At the PET-MAD-S 1.6+D3(BJ) (machine-learned potential) level, CaMgZn₄As₄ (calcium magnesium zinc arsenide) (P2/m, #10) shows a modulus of rigidity (Hill average) of 32.66 GPa and a VRH Young's modulus of 84.07 GPa.
According to PET-OMat-S (machine-learned potential), Mn₂InB₂ (manganese indium boride) (Cmmm, #65) has a modulus of rigidity (Hill average) of 64.08 GPa and a VRH Young's modulus of 168.8 GPa.
According to BLYP, diamond cubic Si has a modulus of rigidity (Hill average) of 59.78 GPa, a VRH Young's modulus of 140.2 GPa, a single-crystal elastic constant C44 of 71.09 GPa, a speed of sound (shear waves, polycrystal) of 5.271 km/s and a θD from the mean sound velocity of 619.6 K. Measurements on Si (Fd-3m) find a shear modulus of 66.2 GPa, a Young's modulus of 162 GPa, a C44 of 79.6 GPa (single crystal, 298 K, adiabatic), a transverse speed of sound of 5.84 km/s and a Debye temperature of 640 K.
At the MACE-MPA-0 (machine-learned potential) level, CoAgCu3 (Imm2) shows a modulus of rigidity (Hill average) of 45.10 GPa, a VRH Young's modulus of 121.0 GPa, an isotropic Poisson ratio (VRH) of 0.341, a polycrystalline longitudinal elastic wave velocity vl of 4.541 km/s, a speed of sound (shear waves, polycrystal) of 2.229 km/s and a θD from the mean sound velocity of 316.3 K.
According to MACE-MPA-0 (machine-learned potential), Cu₄P₁₀Si (R3m, #160) has a modulus of rigidity (Hill average) of 35.56 GPa, a VRH Young's modulus of 92.30 GPa, a single-crystal elastic constant C11 of 126.6 GPa, a single-crystal elastic constant C12 of 46.17 GPa, a single-crystal elastic constant C13 of 46.62 GPa and a single-crystal elastic constant C33 of 156.6 GPa.
According to GGA-PBEsol, cubic PbTiO3 (Pm-3m) has a modulus of rigidity (Hill average) of 98.77 GPa, a VRH Young's modulus of 252.5 GPa, a single-crystal elastic constant C11 of 318.0 GPa, a single-crystal elastic constant C12 of 125.9 GPa and a single-crystal elastic constant C44 of 100.6 GPa. In the lab, it shows a C11 of 234 GPa (cubic paraelectric, 783 K) and a C44 of 62 GPa (cubic paraelectric, 783 K). In the lab, PbTiO3 (P4mm) shows a Young's modulus of 81 GPa (298 K).
According to PET-OMAD-S (machine-learned potential), InGa4P3As2 (R3m) has a modulus of rigidity (Hill average) of 36.56 GPa, a VRH Young's modulus of 93.18 GPa, a single-crystal elastic constant C11 of 124.5 GPa, a single-crystal elastic constant C12 of 44.00 GPa, a single-crystal elastic constant C13 of 36.19 GPa and a single-crystal elastic constant C33 of 137.7 GPa.
According to GGA-PBEsol, wurtzite InN (P6₃mc, #186) has a modulus of rigidity (Hill average) of 53.32 GPa, a VRH Young's modulus of 141.3 GPa, a single-crystal elastic constant C11 of 213.2 GPa, a single-crystal elastic constant C12 of 107.2 GPa, a single-crystal elastic constant C13 of 88.03 GPa and a single-crystal elastic constant C33 of 222.4 GPa. Experiment gives it a C12 of 104 GPa (298 K). Experiment gives InN (P63mc) a C11 of 225 GPa (film, grazing-incidence inelastic x-ray scattering), a C13 of 108 GPa (film, grazing-incidence inelastic x-ray scattering) and a C33 of 265 GPa (film, grazing-incidence inelastic x-ray scattering).
According to MACE-MPA-0 (machine-learned potential), ilmenite-type O₃SnZn has a modulus of rigidity (Hill average) of 38.25 GPa, a VRH Young's modulus of 105.8 GPa, a single-crystal elastic constant C11 of 265.6 GPa, a single-crystal elastic constant C12 of 136.2 GPa, a single-crystal elastic constant C13 of 89.18 GPa and a single-crystal elastic constant C33 of 217.5 GPa.
At the GFN1-xTB (tight binding) level, SC16 AsGa shows a modulus of rigidity (Hill average) of 32.26 GPa, a VRH Young's modulus of 80.55 GPa, a single-crystal elastic constant C11 of 98.26 GPa, a single-crystal elastic constant C12 of 30.94 GPa, a single-crystal elastic constant C44 of 31.35 GPa and an isotropic Poisson ratio (VRH) of 0.248. Measurements on AsGa (F-43m) find a shear modulus of 46.6 GPa and a Young's modulus of 119 GPa (single crystal). Measurements on AsGa (sphalerite, F-43m) find a Poisson's ratio of 0.29.
At the SevenNet-0+D3(BJ) (machine-learned potential) level, LuTaO₄ (lutetium tantalum oxide) (P2₁, #4) shows a modulus of rigidity (Hill average) of 86.13 GPa, a VRH Young's modulus of 222.4 GPa, an isotropic Poisson ratio (VRH) of 0.291, a polycrystalline longitudinal elastic wave velocity vl of 5.387 km/s, a speed of sound (shear waves, polycrystal) of 2.924 km/s and a θD from the mean sound velocity of 429.9 K.
At the PET-OMat-S (machine-learned potential) level, YPdC₂ (yttrium palladium carbide) (Amm2, #38) shows a modulus of rigidity (Hill average) of 58.76 GPa, a VRH Young's modulus of 153.4 GPa, an isotropic Poisson ratio (VRH) of 0.305, a polycrystalline longitudinal elastic wave velocity vl of 5.630 km/s, a speed of sound (shear waves, polycrystal) of 2.982 km/s and a θD from the mean sound velocity of 413.9 K.
At the MACE-MPA-0 (machine-learned potential) level, OsSeTe (Pmn2₁, #31) shows a modulus of rigidity (Hill average) of 75.77 GPa, a VRH Young's modulus of 194.6 GPa, an isotropic Poisson ratio (VRH) of 0.284, a polycrystalline longitudinal elastic wave velocity vl of 4.919 km/s, a speed of sound (shear waves, polycrystal) of 2.700 km/s and a θD from the mean sound velocity of 324.1 K.
According to Stillinger-Weber (force field), ordered ZnS₀.₂Te₀.₈ (R3m, #160) has a modulus of rigidity (Hill average) of 26.76 GPa, a VRH Young's modulus of 71.14 GPa, a single-crystal elastic constant C11 of 115.5 GPa, a single-crystal elastic constant C12 of 57.03 GPa, a single-crystal elastic constant C13 of 45.30 GPa and a single-crystal elastic constant C33 of 101.4 GPa.
According to PET-OMat-S (machine-learned potential), Al₃V₃N₈ (aluminum vanadium nitride) (P6̄, #174) has a modulus of rigidity (Hill average) of 44.75 GPa, a VRH Young's modulus of 123.0 GPa, a single-crystal elastic constant C11 of 219.1 GPa, a single-crystal elastic constant C12 of 142.3 GPa, a single-crystal elastic constant C13 of 114.5 GPa and a single-crystal elastic constant C33 of 290.0 GPa.
At the MACE-MPA-0 (machine-learned potential) level, Cd₂Hg₂S₃Se (P3m1, #156) shows a modulus of rigidity (Hill average) of 13.46 GPa, a VRH Young's modulus of 36.80 GPa, a single-crystal elastic constant C11 of 63.58 GPa, a single-crystal elastic constant C12 of 39.20 GPa, a single-crystal elastic constant C13 of 32.22 GPa and a single-crystal elastic constant C33 of 79.56 GPa.
According to PET-OMat-S (machine-learned potential), GaP (gallium phosphide) (F4̄3m, #216) (using the GaAs cell parameters) has a modulus of rigidity (Hill average) of 41.45 GPa, a VRH Young's modulus of 90.75 GPa, a single-crystal elastic constant C11 of 81.48 GPa, a single-crystal elastic constant C12 of 15.23 GPa, a single-crystal elastic constant C44 of 48.16 GPa and an isotropic Poisson ratio (VRH) of 0.095. As measured, unstrained GaP (F-43m) has a shear modulus of 56.5 GPa, a Young's modulus of 140 GPa, a C44 of 70.33 GPa (single crystal, 300 K) and a Poisson's ratio of 0.31 (single crystal). As measured, unstrained GaP (cubic ZnS structure, F-43m) has a C11 of 141.2 GPa. As measured, unstrained GaP (cubic, F-43m) has a C12 of 62.5 GPa (single crystal).
At the MACE-MPA-0 (machine-learned potential) level, Ni₂Cu₃ intermetallic (C2/m, #12) shows a modulus of rigidity (Hill average) of 61.77 GPa, a VRH Young's modulus of 162.9 GPa, an isotropic Poisson ratio (VRH) of 0.319, a polycrystalline longitudinal elastic wave velocity vl of 5.111 km/s, a speed of sound (shear waves, polycrystal) of 2.637 km/s and a θD from the mean sound velocity of 389.2 K.
According to GGA-PBE, zinc-blende GaSb (F-43m) has a modulus of rigidity (Hill average) of 28.54 GPa, a VRH Young's modulus of 70.88 GPa, a single-crystal elastic constant C11 of 72.85 GPa, a single-crystal elastic constant C12 of 32.17 GPa, a single-crystal elastic constant C44 of 35.81 GPa and an isotropic Poisson ratio (VRH) of 0.242. In experiments on it, the shear modulus is 35.4 GPa (zincblende, isotropic polycrystal average), the Young's modulus is 85 GPa (polycrystal, 298 K), the C11 is 88.49 GPa, the C12 is 40.33 GPa (single crystal, 293 K, ultrasonic), the C44 is 44.8 GPa (302 K, ultrasonic pulse-echo) and the Poisson's ratio is 0.248 (isotropic average of measured elastic constants).
According to MACE-MPA-0 (machine-learned potential), Sr₂MgOsO₆ (strontium magnesium osmium oxide) (Fm3̄m, #225) has a modulus of rigidity (Hill average) of 69.31 GPa, a VRH Young's modulus of 175.0 GPa, a single-crystal elastic constant C11 of 214.9 GPa, a single-crystal elastic constant C12 of 76.43 GPa and a single-crystal elastic constant C44 of 69.34 GPa.
According to PET-OMat-S (machine-learned potential), In₂GaSb₃ (indium gallium antimonide) (Imm2, #44) has a modulus of rigidity (Hill average) of 19.27 GPa, a VRH Young's modulus of 49.36 GPa, an isotropic Poisson ratio (VRH) of 0.281, an empirically estimated Vickers hardness of 2.909 GPa, a polycrystalline longitudinal elastic wave velocity vl of 3.432 km/s and a speed of sound (shear waves, polycrystal) of 1.895 km/s.
According to LDA, AsIn₃PSb (P3m1, #156) (remark: doubtful) has a modulus of rigidity (Hill average) of 24.56 GPa, a VRH Young's modulus of 64.39 GPa, a single-crystal elastic constant C11 of 91.77 GPa, a single-crystal elastic constant C12 of 43.51 GPa, a single-crystal elastic constant C13 of 33.04 GPa and a single-crystal elastic constant C33 of 107.5 GPa.
According to SevenNet-l3i5+D3(BJ) (machine-learned potential), YLuO₃ (yttrium lutetium oxide) (P3m1, #156) has a modulus of rigidity (Hill average) of 42.95 GPa, a VRH Young's modulus of 117.5 GPa, a single-crystal elastic constant C11 of 258.9 GPa, a single-crystal elastic constant C12 of 155.8 GPa, a single-crystal elastic constant C13 of 99.60 GPa and a single-crystal elastic constant C33 of 167.3 GPa.
According to SevenNet-l3i5 (machine-learned potential), O₅SbTa (P1, #1) (P1 ordering, 67% unlike pairs) has a modulus of rigidity (Hill average) of 72.62 GPa, a VRH Young's modulus of 191.4 GPa, a maximum zone-centre phonon frequency ω_max of the modelled cell of 946.6 cm⁻¹, an isotropic Poisson ratio (VRH) of 0.318, a polycrystalline longitudinal elastic wave velocity vl of 6.505 km/s and a speed of sound (shear waves, polycrystal) of 3.360 km/s.
According to PET-OMat-S (machine-learned potential), Au3Ag3In2 (P-6m2) has a modulus of rigidity (Hill average) of 20.55 GPa, a VRH Young's modulus of 57.23 GPa, a single-crystal elastic constant C11 of 109.3 GPa, a single-crystal elastic constant C12 of 78.62 GPa, a single-crystal elastic constant C13 of 74.32 GPa and a single-crystal elastic constant C33 of 127.0 GPa.
According to GGA-PBE, YGaN₂ (yttrium gallium nitride) (P4/mmm, #123) has a modulus of rigidity (Hill average) of 98.63 GPa, a VRH Young's modulus of 243.5 GPa, a single-crystal elastic constant C11 of 303.4 GPa, a single-crystal elastic constant C12 of 55.51 GPa, a single-crystal elastic constant C13 of 97.09 GPa and a single-crystal elastic constant C33 of 268.9 GPa.
According to MACE-MPA-0+D3(BJ) (machine-learned potential), AgAl₅Se₈ (silver aluminum selenide) (F4̄3m, #216) has a modulus of rigidity (Hill average) of 21.36 GPa, a VRH Young's modulus of 58.62 GPa, a single-crystal elastic constant C11 of 89.53 GPa, a single-crystal elastic constant C12 of 70.09 GPa, a single-crystal elastic constant C44 of 35.90 GPa and an isotropic Poisson ratio (VRH) of 0.372.
At the rigid-ion Morse (force field) level, rock-salt OZn shows a modulus of rigidity (Hill average) of 114.2 GPa, a VRH Young's modulus of 285.7 GPa, an isotropic Poisson ratio (VRH) of 0.251, a polycrystalline longitudinal elastic wave velocity vl of 6.784 km/s, a speed of sound (shear waves, polycrystal) of 3.912 km/s and a θD from the mean sound velocity of 620.4 K. Experiment gives OZn (P63mc) a Young's modulus of 122 GPa (single crystal), a Poisson's ratio of 0.36 (polycrystal, 298 K) and a Debye temperature of 416 K. Experiment gives OZn (hexagonal, P63mc) a shear modulus of 45 GPa (293 K, polycrystal average from single-crystal data). Experiment gives OZn (wurtzite, P63mc) a transverse speed of sound of 2945 m/s. Experiment gives OZn (zincite, P63mc) a longitudinal speed of sound of 6.4 km/s.
According to rev-vdW-DF2, TlI (Fm-3m) has a modulus of rigidity (Hill average) of 6.74 GPa, a VRH Young's modulus of 17.80 GPa, a structural energy difference relative to the Cmcm form of -0.40 meV atom⁻¹ and an isotropic Poisson ratio (VRH) of 0.321.
According to PET-OMAD-S+D3(BJ) (machine-learned potential), Al₆SSe₃Te₂ (Cm, #8) has a modulus of rigidity (Hill average) of 19.33 GPa, a VRH Young's modulus of 48.32 GPa, an isotropic Poisson ratio (VRH) of 0.250, a polycrystalline longitudinal elastic wave velocity vl of 3.902 km/s, a speed of sound (shear waves, polycrystal) of 2.252 km/s and a θD from the mean sound velocity of 254.9 K.
According to PET-OMat-S (machine-learned potential), AgTa₂Sb₃ (silver tantalum antimonide) (P4̄m2, #115) has a modulus of rigidity (Hill average) of 57.90 GPa, a VRH Young's modulus of 149.5 GPa, a single-crystal elastic constant C11 of 157.3 GPa, a single-crystal elastic constant C12 of 108.5 GPa, a single-crystal elastic constant C13 of 78.82 GPa and a single-crystal elastic constant C33 of 230.2 GPa.
At the PET-OMAD-S+D3(BJ) (machine-learned potential) level, ordered Sr₀.₇₅Ca₀.₂₅Se (Cmmm, #65) shows a modulus of rigidity (Hill average) of 30.35 GPa and a VRH Young's modulus of 75.70 GPa.